Calculated properties

Within PBE+D3(BJ), caesium auride (CsAu) (Pm-3m) (-3.6% strain along the [001] axis, no transverse cell relaxation) (remark: doubtful) is found to have an effective mass of electrons of 0.23 m0.
wurtzite ZnO (P63mc) (-1.5% biaxial strain in the (0001) plane) was studied in DFT-LDA, where its effective mass of electrons equals 0.15 m0. Experimentally, unstrained ZnO (P63mc) has an electron mass of 0.3 m_e.
potassium hydride (KH) (Fm-3m) (in the RbH lattice) was studied in GGA-PBE, where its effective mass of electrons equals 0.54 m0.
Within PBE+SOC, cubic tripotassium antimonide is found to have an effective mass of electrons of 0.12 m0.
HgZnS2 (P3m1) was studied in GGA-PBE, where its effective mass of electrons equals 0.07 m0.
w-boron nitride (P63mc) (sheared by +1.5% between the [11-20] and [0001] axes) was studied in non-SCC DFTB (tight binding), where its effective mass of electrons equals 0.71 m0.
zinc-blende beryllium telluride (+2% axial strain in the [111] direction) was studied in RPBE+D3, where its effective mass of electrons equals 0.29 m0.
cristobalite-type boron orthophosphate (I-4) (under biaxial strain of +1% in the (001) plane) was studied in optB86b-vdW, where its effective mass of electrons equals 0.58 m0.
Within GGA-PBE, GaBNP (P3m1) (+3% biaxial strain in the (0001) plane, other dimensions held) is found to have an effective mass of electrons of 0.22 m0.
Within GGA-PBEsol, wurtzite cadmium(II) selenide (P63mc) (P = 3 GPa) is found to have an effective mass of electrons of 0.06 m0. In experiments on CdSe (wurtzite, P63mc) at ambient pressure, the electron mass is 0.13 m_e (300 K).
Within GGA-PBEsol, CsSnP (P4/nmm) (remark: doubtful) is found to have an effective mass of electrons of 0.61 m0.
Within r²SCAN, SrSn3Te4 (Pm-3m) is found to have an effective mass of electrons of 0.13 m0.
B1 potassium bromide was studied in GGA-PBE, where its effective mass of electrons equals 0.39 m0. Experimentally, it has an electron mass of 0.7 m_e (polaron, cyclotron resonance).
calcite LuBO3 (R-3c) was studied in GGA-PBEsol, where its effective mass of electrons equals 0.47 m0.
Within GGA-PBEsol, zinc-blende boron monophosphide (F-43m) (-4.5% biaxial (111) strain at constant perpendicular cell length) is found to have an effective mass of electrons of 0.35 m0. Measurements on unstrained BP (zincblende, F-43m) find an electron mass of 0.67 m_e (300 K).
Within GGA-PBE, MgCdZnS3 (P3m1) is found to have an effective mass of electrons of 0.19 m0.
Within GGA-PBEsol, 2H-silver gallate is found to have an effective mass of electrons of 0.33 m0.
Within LAK, magnesium monoxide (MgO) (under biaxial strain of -1.2% in the (111) plane) is found to have an effective mass of electrons of 0.37 m0.
tricesium bismuthide (Cs3Bi) (Fm-3m) was studied in GGA-PBEsol, where its effective mass of electrons equals 0.12 m0.
Within PW91, rock-salt barium monosulfide (Fm-3m) is found to have an effective mass of electrons of 0.45 m0.
Within DFT-LDA, MgZn2Te3 (P3m1) is found to have an effective mass of electrons of 0.10 m0.
trilithium arsenide (Li3As) (P63/mmc) (in the Li3P lattice) was studied in PBE+D3(BJ), where its effective mass of electrons equals 0.26 m0.
Within DFT-LDA, Rb2NaRhF6 (Fm-3m) is found to have an effective mass of electrons of 1.81 m0.
rock-salt strontium monosulfide (Fm-3m) (-1.2% axial strain in the [111] direction) was studied in r²SCAN, where its effective mass of electrons equals 0.41 m0.